First-principles data

## SrIn2Al2 in I4/mmm
r2SCAN results
E_form: -0.32 eV atom⁻¹

## alpha-VO(HPO4)·2H2O
r2SCAN+U+rVV10 results
E_form: -1.75 eV atom⁻¹

## TlVO3 in Pbcm
r2SCAN results
E_form: -2.10 eV atom⁻¹

## La2Pd2Zn3 in C2/m
r2SCAN results
E_form: -0.63 eV atom⁻¹

## HfPd2Au in P4/mmm
r2SCAN results
E_form: -0.68 eV atom⁻¹

## ScZrRhAu in P4mm
r2SCAN results
E_form: -0.78 eV atom⁻¹

## Ba2NiPdIn4 in Amm2
r2SCAN results
E_form: -0.54 eV atom⁻¹

## UNI in P4/nmm
r2SCAN+rVV10 results
E_form: -1.64 eV atom⁻¹

## Ba2Pt4SnBi3 in P-4m2
r2SCAN+rVV10 results
E_form: -0.71 eV atom⁻¹

## LaYCo4B4 in P4/mmm
r2SCAN results
E_form: -0.48 eV atom⁻¹

## TlAlSn2F8 in P-1
r2SCAN results
E_form: -2.81 eV atom⁻¹

## K3Pr2AcS6 in C2/m
r2SCAN+rVV10 results
E_form: -2.15 eV atom⁻¹

## Pt9CuSn2 in P4/mmm
r2SCAN results
E_form: -0.28 eV atom⁻¹

## Na2LiCrH6 in Fm-3m
r2SCAN results
E_form: -0.30 eV atom⁻¹

## Ti3Ni2Pd3 in Immm
r2SCAN results
E_form: -0.49 eV atom⁻¹

## Ca3YRh8 in R3m
r2SCAN results
E_form: -0.54 eV atom⁻¹

## La5RuGe2 in Pbam
r2SCAN results
E_form: -0.71 eV atom⁻¹

## CeErSe3 in Cmcm
r2SCAN+rVV10 results
E_form: -2.21 eV atom⁻¹

## Li4Pd3 in I4/mmm
r2SCAN results
E_form: -0.36 eV atom⁻¹

## TiRh4In3 in I4/mmm
r2SCAN results
E_form: -0.64 eV atom⁻¹

## Ni3Rh3Ga in R-3
r2SCAN results
E_form: -0.14 eV atom⁻¹

## Co2VGa in P4/mmm
r2SCAN results
E_form: -0.23 eV atom⁻¹
experiment: Co2VGa (Fm-3m): formation enthalpy -113 kJ/mol (at 298 K, by direct synthesis calorimetry)

## K2TiPoS2 in Cmcm
r2SCAN+rVV10 results
E_form: -1.39 eV atom⁻¹

## BaYPd8B2 in P6/mmm
r2SCAN results
E_form: -0.58 eV atom⁻¹

## SrNi6Ga4 in P-6m2
r2SCAN results
E_form: -0.31 eV atom⁻¹

## Rb2LiScBr6 in Fm-3m
r2SCAN+rVV10 results
E_form: -1.97 eV atom⁻¹

## Y2Ir2ZnAl in Ibam
r2SCAN results
E_form: -0.84 eV atom⁻¹

## TlNiSO4 in P21/m
r2SCAN+U results
E_form: -1.24 eV atom⁻¹

## Sr2Mg2GeSi in P-6m2
r2SCAN results
E_form: -0.48 eV atom⁻¹

## Y2Cu2Al3 in C2/m
r2SCAN results
E_form: -0.46 eV atom⁻¹

## PbBi2CdO6 in R3
r2SCAN results
E_form: -1.18 eV atom⁻¹

## HfTiPd4Al2 in P-6m2
r2SCAN results
E_form: -0.77 eV atom⁻¹